We ran PBE+D3 on ScAu₂ in I4/mmm and found that its cell parameter a is 3.512 angstrom and its lattice parameter c is 8.728 angstrom. In experiments on ScAu2 (I4/mmm), a = 3.508, c = 8.725 Å (MoSi2 type).
When alpha-CaB₄O₇ is calculated with DFT-r2SCAN, the cell parameter a is 7.812 angstrom, the unit cell dimension b is 9.880 angstrom, the lattice parameter c is 14.395 angstrom and the β angle is 121.37 deg.
When Zr₂Ga in I4/mcm is calculated with DFT-r2SCAN, the formation enthalpy is -0.5 eV per atom. As measured, it has a formation enthalpy of -160.2 kJ/mol (powder, high-temperature direct synthesis calorimetry).
When LaTi₂Al₂₀ in Fd3̄m is calculated with revPBE, the V/N is 18 Å³ per atom. In the lab, it shows a volume of 17.52 Å³/atom (298 K, diffraction).
We ran r2SCAN with its own U and V on iseite (Mn₂Mo₃O₈) (r2SCAN+U relaxed structure) and found that its spin moment of manganese is 4.25 μB. As measured, it has an ordered moment of 4.2 μB (for Mn, 2 K, neutron powder diffraction).
When CaAl2Si2O7(OH)2·H2O in Cmcm is calculated with DFT-HSE06, the computed minimum direct band gap is 7.19 eV.
We ran B3LYP on cubic SnTe (remark: negative for an imaginary frequency, so the structure is unstable in this method) and found that its TO phonon frequency at Γ is -79.0 1/cm. As measured, it has a zone-centre TO phonon of 3.2 meV (rock salt, 4 K).
We ran revPBE on NaB₁₅ in Imma and found that its cell parameter a is 5.876 angstrom, its unit cell dimension b is 10.349 angstrom and its lattice parameter c is 8.462 angstrom. Measurements on it find a = 5.847, b = 10.298, c = 8.415 Å (diffraction, on the paper's own axes).
When ferroelectric LiNbO3 in R3c is calculated with BEEF-vdW, the V/N is 11 Å³ per atom. Measurements on LiNbO3 (R3c) find a volume of 10.55 Å³/atom (diffraction).
We ran B3LYP on A15 Cr3Ga in Pm-3n and found that its formation enthalpy is 0.0 eV per atom. Measurements on it find a formation enthalpy of -47.2 kJ/mol (powder, 298 K, direct synthesis calorimetry).
When C15 YFe₂ is calculated with PET-OMat (a learned potential that was trained on PBE), at its own relaxed structure and not DFT's, the V/N is 16 Å³ per atom.
When rock-salt LaS is calculated with MS2 (remark: the same as its TO mode, since it is a metal in this method), the zone-centre longitudinal optic mode frequency is 262 1/cm.
When K in Im3̄m is calculated with DFT-PBE, the cell parameter a is 5.282 angstrom. In experiments on it, a = 5.32 Å (bcc, 293 K).
We ran SCAN on Ba₂YInTe₅ in Cmc2₁ and found that its cell parameter a is 4.562 angstrom, its unit cell dimension b is 20.446 angstrom and its lattice parameter c is 14.270 angstrom. When it is measured, a = 4.514, b = 20.087, c = 14.093 Å (153 K, diffraction, on the paper's own axes).
When CaZn2P2 in P-3m1 is calculated with DFT-r2SCAN, the V/N is 19 Å³ per atom. As measured, it has a volume of 19.31 Å³/atom (diffraction).
We ran optB88-vdW on elpasolite Cs₂AgSbCl₆ and found that its computed band gap is 1.3 eV.
When Na2Ga2GeS6 in Fdd2 (on the r2SCAN structure) is calculated with PBE0, the computed minimum direct band gap is 4.56 eV. Experiment gives Na2Ga2GeS6 (Fdd2) a band gap of 3.1 eV (orthorhombic).
When K2NiF4-type Sr₂RuO₄ is calculated with r2SCANh, the computed band gap is 1.1 eV.
When chalcopyrite ZnSiAs₂ is calculated with HSE06+D3, the formation enthalpy is -0.2 eV per atom. As measured, it has a formation enthalpy of -92.9 kJ/mol, or -0.241 eV/atom.
When B2 NiAl in Pm3̄m is calculated with BEEF-vdW, the C33 is 205 GPa, the C44 is 115 GPa and the C66 is 115 GPa. Measurements on NiAl (Pm-3m) find a C44 of 116.8 GPa (single crystal).
We ran BLYP on marcasite-type OsP₂ and found that its V/N is 16 Å³ per atom. In experiments on it, the volume is 14.64 Å³/atom (diffraction).
We ran B3LYP on KH₃Se₂O₆ in Pbcn (cell and ions relaxed in r2SCAN+rVV10) and found that its computed minimum direct band gap is 6.43 eV. As measured, it has an optical gap of 4.88 eV (single crystal, 293 K, optical absorption edge).
We ran BLYP on β-AgI in P63mc and found that its V/N is 40 Å³ per atom. In the lab, it shows a volume of 34.03 Å³/atom (diffraction).
When eta-carbide-type Ti₄Ni₂O is calculated with DFT-PBEsol, the C33 is 280 GPa, the C44 is 71.9 GPa and the C66 is 71.9 GPa.
When L21 Ru₂MnGa is calculated with PBE+D3, the spin moment of manganese is 2.49 μB.
When CsYTe₃O₈ in R3̄ is calculated with DFT-PBE, the computed minimum direct band gap is 3.46 eV.
When B1 SrTe is calculated with PBEsol, Reuss's bound at 300 K, on the crystal relaxed again in that, the bulk modulus is 34 GPa. In experiments on it, the bulk modulus is 40 GPa (powder, high-pressure X-ray diffraction).
We ran RPBE on Pb₂(VO)₃(SeO₃)₅ in Pnma (remark: it relaxed far from the starting structure) and found that its cell parameter a is 18.594 angstrom, its unit cell dimension b is 11.047 angstrom and its lattice parameter c is 9.312 angstrom. Experiment gives Pb2(VO)3(SeO3)5 (Pnma) a = 17.013, b = 10.71, c = 9.059 Å (293 K, diffraction, on the paper's own axes).
We ran r2SCAN0 on CsGdCdSe₃ in Cmcm (remark: in its own antiferromagnetic order) and found that its total magnetic moment per atom is 0.0 μB per atom.
We ran RPBE on gahnite (ZnAl₂O₄) and found that its V/N is 10 Å³ per atom. When ZnAl2O4 (Fd-3m) is measured, the volume is 9.44 Å³/atom (diffraction).
When CeRu4P12 in Im-3 is calculated with LAK, the total magnetic moment per atom is 0.0 μB per atom.
We ran AM05 on monoclinic WO₂ and found that its V/N is 11 Å³ per atom. As measured, it has a volume of 11.09 Å³/atom (diffraction).